{"compound": "potassium tetrachloridoferrate(III) (KFeCl4)", "space_group": "No. 14", "system": "spin-polarized, FM", "method": "DFT-PBEsol", "highest spin magnetic moment among all atomic sites [μB]": 3.725}
{"compound": "MgMnF4", "space_group": "No. 65", "system": "at the lattice parameters of MgCoF4", "method": "DFT-PBEsol", "highest spin magnetic moment among all atomic sites [μB]": 4.552}
{"compound": "Li2Fe2F7", "space_group": "No. 44", "method": "DFT-r2SCAN", "highest spin magnetic moment among all atomic sites [μB]": 4.160}
{"compound": "KVOTe", "space_group": "No. 25", "method": "DFT-HSE06", "highest spin magnetic moment among all atomic sites [μB]": 2.198}
{"compound": "MnFeO3", "space_group": "No. 161", "system": "at 6 GPa", "method": "DFT-PBEsol", "highest spin magnetic moment among all atomic sites [μB]": 2.216}
{"compound": "MgMnO2", "space_group": "R-3m", "method": "DFT-PBEsol", "remark": "not the ground state", "highest spin magnetic moment among all atomic sites [μB]": 4.513}
{"compound": "K4SbNiO5", "space_group": "No. 8", "method": "PBE+U", "highest spin magnetic moment among all atomic sites [μB]": 1.890}
{"compound": "CdFe2O4", "space_group": "I41/amd", "system": "+2% biaxial strain in the (001) plane", "method": "DFT-PBE", "highest spin magnetic moment among all atomic sites [μB]": 3.776}
{"compound": "Fe2HF", "space_group": "No. 115", "system": "at 6 GPa", "method": "DFT-PBE", "remark": "doubtful", "highest spin magnetic moment among all atomic sites [μB]": 2.698}
{"compound": "Mn5SiP3", "space_group": "C2/c", "method": "DFT-PBE", "highest spin magnetic moment among all atomic sites [μB]": 2.310}
{"compound": "Mg4CdNiO6", "space_group": "No. 10", "method": "mBJ", "highest spin magnetic moment among all atomic sites [μB]": 1.780}
{"compound": "Mo3VTe8", "space_group": "No. 187", "method": "DFT-r2SCAN", "highest spin magnetic moment among all atomic sites [μB]": 1.199}
{"compound": "BiMn2SbO6", "space_group": "No. 146", "system": "antiferromagnetic order between adjacent (0001) planes", "method": "DFT-PBEsol", "highest spin magnetic moment among all atomic sites [μB]": 4.068}
{"compound": "NiPS3", "space_group": "C2/m", "system": "+6.75% shear strain between [100] and [010]", "method": "DFT (LDA)", "highest spin magnetic moment among all atomic sites [μB]": 0.913, "experiment": "unstrained NiPS3 (monoclinic layered honeycomb, C2/m): ordered moment = 1.05 μB (for Ni, quoted from earlier experiment)"}
{"compound": "NaMgCoF6", "space_group": "No. 5", "method": "DFT-r2SCAN", "highest spin magnetic moment among all atomic sites [μB]": 3.240}
{"compound": "LiMnAs2O7", "space_group": "No. 5", "method": "DFT-r2SCAN", "highest spin magnetic moment among all atomic sites [μB]": 3.730}
{"compound": "LiLa4CoO8", "space_group": "No. 65", "method": "DFT-r2SCAN", "highest spin magnetic moment among all atomic sites [μB]": 1.760}
{"compound": "YRu3SnSi", "space_group": "P-6m2", "system": "+3.6% biaxial strain in the (0001) plane", "method": "DFT-PBEsol", "highest spin magnetic moment among all atomic sites [μB]": 0.000}
{"compound": "Ag2CoF5", "space_group": "C2/c", "method": "DFT-r2SCAN", "highest spin magnetic moment among all atomic sites [μB]": 3.150}
{"compound": "Fe8Co7Ni", "space_group": "P4/mmm", "method": "DFT-PBE", "highest spin magnetic moment among all atomic sites [μB]": 2.821}
{"compound": "MnZnO3", "space_group": "No. 155", "system": "(0001) in-plane biaxial strain of +3%, no out-of-plane cell relaxation", "method": "DFT-PBEsol", "highest spin magnetic moment among all atomic sites [μB]": 2.309, "average in-plane stress (σ_xx + σ_yy)/2 (tensile > 0) [GPa]": 12.83}
{"compound": "Sr2VRuO6", "space_group": "No. 2", "method": "PBE+U", "highest spin magnetic moment among all atomic sites [μB]": 1.420}
{"compound": "Li2MnF4", "space_group": "No. 95", "method": "DFT-r2SCAN", "highest spin magnetic moment among all atomic sites [μB]": 4.610}
{"compound": "beta-manganese(II) pyrovanadate", "space_group": "No. 12", "method": "PBE+U", "highest spin magnetic moment among all atomic sites [μB]": 4.645, "experiment": "Mn2V2O7 (alpha, triclinic, P-1): ordered moment = 5.19 μB (single crystal, for Mn, 4 K, single-crystal neutron diffraction refinement)"}